Computed values

PBE predicts that the (101) surface of SrBaH4 (P4/mmm) (7.1 Å film) has a calculated band gap Eg of 1.95 eV. r2SCAN predicts that CuIr (P4/mmm) has a calculated band gap Eg of 0.00 eV. HSEsol gives Sr2SnTiO6 (Fm-3m) a calculated band gap Eg of 4.62 eV. PBE gives cubic SrF2(1 1 1) (10.1 Å thin film) a calculated band gap Eg of 6.27 eV. LDA predicts that Mo3ReS5Te3 (Pm) has a calculated band gap Eg of 0.00 eV. HSE06 predicts that CsKAg2O2 (Immm) has a calculated band gap Eg of 2.93 eV. r²SCAN+rVV10 gives AgPt3Au2 (C2) a calculated band gap Eg of 0.00 eV. HSE06@PBE gives berndtite (SnS2) (P-3m1) a calculated band gap Eg of 2.04 eV. Measurements on it find a band gap of 2.1 eV (berndtite). WC gives InAlNSb(11-20) (P3m1) (3.9 Å thin film) a calculated band gap Eg of 1.51 eV. PBE gives HfTiGa2As2(1 0 0) (C2) (4.4 Å thin film) a calculated band gap Eg of 0.00 eV. PBE0@PBE predicts that corundum-type Ga2O3 has a calculated band gap Eg of 4.71 eV. Experiment gives it a band gap of 5.1 eV (α, corundum). r²SCAN+D3(BJ) gives TaS2 (R-3m) a calculated band gap Eg of 0.00 eV. PBE gives face-centered cubic Au(1 1 1) (9.4 Å thin film) a calculated band gap Eg of 0.00 eV. Measurements on bulk Au (Fm-3m) find a band gap of 0 eV (a metal, no gap). TPSS predicts that m-HfO2 has a calculated band gap Eg of 4.11 eV. Measurements on it find a band gap of 6.0 eV (monoclinic, approximate). HSE06 gives wurtzite ZnTe(11-20) (4.4 Å thin film) a calculated band gap Eg of 3.51 eV. Experiment gives ZnTe (P63mc) an optical gap of 3.13 eV (nanostructure, 1.5 nm, (11-20) face, UV-Vis absorption). HSE06 gives InAlO3 (R32) a calculated band gap Eg of 4.23 eV. HSE06 gives YAl3N4 (P3m1) a calculated band gap Eg of 3.42 eV. PBE gives In2GaBAl4N8 (Cm) a calculated band gap Eg of 1.96 eV. PBE+D3(BJ) gives zinc-blende GaAs (F-43m) a calculated band gap Eg of 0.39 eV. In experiments on it, the band gap is 1.43 eV (sphalerite, at Γ). HSE03 gives WCr2Si6 (C222) a calculated band gap Eg of 0.99 eV. revPBE predicts that MgCdZn3O5 (Cm) has a calculated band gap Eg of 0.85 eV. r2SCAN predicts that InGaPSb(11-20) (P3m1) (4.3 Å thin film) has a calculated band gap Eg of 1.65 eV. MS2 gives Co2SbAsS2 (P21) a calculated band gap Eg of 0.96 eV. revPBE gives a (111) film of Al (about 12 Å thick, with Cu for the outermost Al) a calculated band gap Eg of 0.00 eV. r2SCAN gives a (110)-oriented film of LuAuSn (~7 Å thick) a calculated band gap Eg of 0.00 eV. AM05 gives the (100) surface of stishovite (SiO2) (P42/mnm) (14.7 Å film) a calculated band gap Eg of 4.47 eV. As measured, bulk SiO2 (P42/mnm) has an optical gap of 8.75 eV (single crystal, 290 K, optical absorption threshold). LDA gives Pd4SeO3 (I-42m) a calculated band gap Eg of 0.00 eV. PBEsol gives IrRu3 (Imm2) a calculated band gap Eg of 0.00 eV. HSE06@PBE gives a sheet of PbSnS2 a calculated band gap Eg of 1.98 eV. LDA gives ordered Mg0.75Zn0.25O (P-43m) a calculated band gap Eg of 2.57 eV. WC gives NaCl-type BaO(0 0 1) (13.7 Å thin film) a calculated band gap Eg of 2.10 eV. In experiments on bulk BaO (NaCl structure, Fm-3m), the band gap is 3.98 eV (2 K, direct, at X). HSE06@PBE gives NaLaHfZrO6 (I-4) a calculated band gap Eg of 5.85 eV.